crystal; symmetry; functional; remark; enthalpy of formation [eV/atom]; experiment
Nb4TaC3N2; #38; PBE; -; -0.62; -
In5GaAs3P3; Pm; LDA; -; -0.22; -
In6Se5S; #8; r²SCAN+rVV10; doubtful: it includes the strain energy of another functional's geometry; -0.67; -
C54-TiSi2; -; LDA; doubtful: it includes the strain energy of another functional's geometry; -0.62; formation enthalpy = -170 kJ/mol (give or take 0.029, by high-temperature calorimetry)